Formula  Symmetry  System  Theory  Remark  Result  lab value
tetragonal ordered ZnSe0.5S0.5  P-4m2  biaxially strained by -1% in the (001) plane  PBE  without LO-TO splitting  highest Γ-point phonon frequency 293 cm⁻¹  -
orthorhombic BiIr2NbS8  Pmn2_1  biaxially strained by +1% in the (001) plane  PBE0  doubtful: the step to a band edge, which was taken from another method's bands, may not hold here  theoretical E_g (direct) 1.565 eV  -
tetragonal KAg2NbS4  I-42m  -  PBE  -  conduction-band effective mass 0.47 m_e  -
Pt2PAsSe6  Cm  on the lattice of Ni2PAsSe6  rev-vdW-DF2  -  theoretical E_gap 0.00 eV  -
zinc-blende aluminum phosphide  -  -  PBE0  -  theoretical E_g (direct) 4.758 eV  smallest direct gap = 3.62 eV (zincblende, 300 K, excitonic gap, photoluminescence)
orthorhombic CsSnClI2  Pmmm  biaxially strained by -0.5% in the (001) plane  SevenNet-0 (machine-learned potential)  -  total energy per atom referenced to zero strain 0.183 meV atom⁻¹; direction-averaged in-plane stress σ_ip (positive for tension) -0.135 GPa  -
hexagonal titanium monoselenide  P6_3/mmc  -  PBEsol  without LO-TO splitting  highest Γ-point phonon frequency 266 cm⁻¹  -
rhombohedral cadmium metastannate  R32  +2.25% axial strain along [1-100] at fixed cross-section  PBEsol  -  mean NN distance 2.124 Å; shortest O–X distance (X in the first shell) 2.074 Å; maximum first-shell O–neighbour separation r_max 2.221 Å  -
hexagonal MoSeTe  P-6m2  [11-20], [0001] shear strain component = +3%  rVV10  -  lowest optical phonon frequency at Γ (imaginary shown as negative) 21.34 cm⁻¹  -
BiSbTe3  -  nanosheet  PBEsol  -  VBM depth below vacuum 5.17 eV  -
W2O5  Cmmm  -  rev-vdW-DF2  -  lattice parameter a 3.952 Å; lattice parameter b 12.14 Å; lattice parameter c 3.808 Å; crystal density 8.136 g/cm3; mean NN distance 1.914 Å; shortest O–X distance (X in the first shell) 1.876 Å  -
rhombohedral Ra2SrP2O8  R-3m  -  PBEsol  -  crystal density 6.348 g/cm3; mean NN distance 1.794 Å; lattice parameter a 5.592 Å; lattice parameter c 21.14 Å; average Ra-site bond length (10 nearest neighbors) 2.882 Å  -
monoclinic WTi2SnS8  C2/m  under uniaxial strain of +1% in the [001] direction  vdW-DF-cx  -  density of states N(E) averaged over approximately E_F ± 0.4 eV 0.387 states/eV per atom  -
orthorhombic Zr2TiSiO8  Cmmm  -3% axial strain along [100] at fixed cross-section  r2SCAN  -  theoretical E_gap 2.22 eV  -
tetragonal Na4IrO4  I4/m  under uniaxial strain of -2.4% in the [110] direction  LDA  -  magnetic moment per atom 0.27 μ_B/atom  -
orthorhombic In2Al2N3P  Pmm2  -  LDA  -  maximum first-shell N–neighbour separation r_max 2.168 Å  -
trigonal HfAsI  P3m1  (0001) biaxial strain, ε_∥ = +2%, ε_⊥ = 0  PBE+D3(BJ)  -  total energy per atom referenced to zero strain 7.119 meV atom⁻¹; direction-averaged in-plane stress σ_ip (positive for tension) 2.048 GPa  -
Sr3AlNbO7  I4mm  -  PBEsol  -  E_f -3.04 eV per atom  -
tetragonal La3FeAl2O9  P4/mmm  biaxially strained by -1% in the (001) plane  MACE-MPA-0 (machine-learned potential)  -  average volume per atom 11.3 Å³ per atom  -
orthorhombic PAsO4  Pnma  (001) biaxial strain, ε_∥ = -2.4%, ε_⊥ = 0  r2SCAN+rVV10  -  directionally averaged hole effective mass (harmonic mean) 2.203 m_e; total energy per atom referenced to zero strain 7.800 meV atom⁻¹; direction-averaged in-plane stress σ_ip (positive for tension) -4.467 GPa  -
monoclinic Pb5Ge7  C2  -  LDA  -  average volume per atom 24.1 Å³ per atom  -
tetragonal Al5P2As2Sb  I-4m2  -  r2SCAN+rVV10  doubtful  directionally averaged hole effective mass (harmonic mean) 0.399 m_e  -
hexagonal ordered HgS0.5Se0.5  P6_3mc  -  SevenNet-l3i5 (machine-learned potential)  -  E_f -0.17 eV per atom  -
monoclinic TaVMoSi6  P2  (001) biaxial strain, ε_∥ = +2.4%, ε_⊥ = 0  AM05  -  density of states N(E) averaged over approximately E_F ± 0.2 eV 0.451 states/eV per atom  -
tetragonal Pb3Hf2S7  I4/mmm  -  PBEsol  -  average volume per atom 24.1 Å³ per atom  -
hexagonal HfAl  P-6m2  -  PBEsol  -  E_f -0.20 eV per atom  HfAl (Cmcm): formation enthalpy = -79.79 kJ/mol (direct synthesis calorimetry)
copper tungsten sulfide  -  nanosheet, biaxially strained in plane by +4%  HSE06  -  EA 4.28 eV  -
Te2SO9  Cmmm  -  r2SCAN  -  average volume per atom 12.8 Å³ per atom  -
AgCuCl2  R-3m  at 8 GPa  PBEsol  -  lattice parameter a 3.390 Å; lattice parameter c 19.33 Å; crystal density 6.275 g/cm3; mean NN distance 2.475 Å; shortest Cu–X distance (X in the first shell) 2.411 Å; maximum first-shell Cu–neighbour separation r_max 2.411 Å  -
orthorhombic PbGe7  Amm2  -  PBE  -  average volume per atom 26.3 Å³ per atom  -
Pb3ZrSn2O9  P4mm  -  LDA  doubtful: it includes the strain energy of another functional's geometry  E_f -2.05 eV per atom  -
olivine-type CaCoGeO4  -  -  PBE+U  -  largest single-site spin moment (m_max) 2.730 μ_B  -